First-principles data

Crystal & Space group & Case & Theory & Remark & Result & experiment \\
\hline
SrAlGe & P-6m2 & - & PBEsol+D3(BJ) & - & electronic density of states near the Fermi level (within about 0.4 eV) 0.416 states/eV per atom & - \\
full-Heusler GaZrCo2 & Fm-3m & Ga-site Pb, 1 in 8 & PBEsol & - & electronic density of states near the Fermi level (within about 0.4 eV) 0.591 states/eV per atom; DOS spin polarization near EF 29.77 %; total magnetic moment per cell 8.929 μ_B; maximum atom-resolved spin moment 0.695 μ_B & - \\
hexagonal MoTaTe4 & P-6m2 & neutral Te-site vacancy (next to 3 Mo), 24-atom cell & PBE & - & electronic density of states near the Fermi level (within about 0.4 eV) 0.555 states/eV per atom & - \\
tetragonal Hf3Ge2 & P4/mbm & - & rev-vdW-DF2 & - & electronic density of states near the Fermi level (within about 0.4 eV) 0.640 states/eV per atom & - \\
orthorhombic FeB & Cmcm & - & PBEsol & - & electronic density of states near the Fermi level (within about 0.4 eV) 0.781 states/eV per atom; DOS spin polarization near EF -50.73 %; maximum atom-resolved spin moment 1.187 μ_B & FeB (Pnma): ordered moment = 1.1 μB (for Fe, 4 K, magnetisation) \\
orthorhombic RuLi2Sb2 & Cmcm & - & PBEsol & - & electronic density of states near the Fermi level (within about 0.4 eV) 0.493 states/eV per atom & - \\
tetragonal Nb2Ti2C3N & I4/mmm & - & MS2 & - & electronic density of states near the Fermi level (within about 0.4 eV) 0.304 states/eV per atom & - \\
trigonal In3Pd2 & P-3m1 & In-site Sn (11-fold site), 1 in 18 & PBEsol & doubtful & electronic density of states near the Fermi level (within about 0.4 eV) 0.336 states/eV per atom & - \\
B2 YMg & Pm-3m & Y-site Ag, 1 in 16 & LDA & - & electronic density of states near the Fermi level (within about 0.4 eV) 1.023 states/eV per atom & - \\
InHf2C MAX phase & - & In-site Zn, 1 in 8 & r²SCAN+rVV10 & - & electronic density of states near the Fermi level (within about 0.4 eV) 0.278 states/eV per atom & - \\
tetragonal Si3C & P-4m2 & - & PBEsol & - & electronic density of states near the Fermi level (within about 0.4 eV) 0.150 states/eV per atom & - \\
cubic SnCu4N4 & P-43m & - & PBEsol & - & electronic density of states near the Fermi level (within about 0.4 eV) 0.708 states/eV per atom & - \\
rhombohedral PtTe & R-3m & Te-site P, under +1% of biaxial strain in the (0001) plane, 25% P & optB88-vdW & - & electronic density of states near the Fermi level (within about 0.4 eV) 0.433 states/eV per atom & - \\
1T-TiSe2 & P-3m1 & - & PBE+D3(BJ) & - & electronic density of states near the Fermi level (within about 0.4 eV) 0.319 states/eV per atom & - \\
HfSeTe & - & Se-site Sb in a sheet, 25% Sb & PBEsol & - & electronic density of states near the Fermi level (within about 0.4 eV) 0.271 states/eV per atom & - \\
tetragonal PbCaBa2O & P4/mmm & - & WC & - & electronic density of states near the Fermi level (within about 0.4 eV) 0.263 states/eV per atom & - \\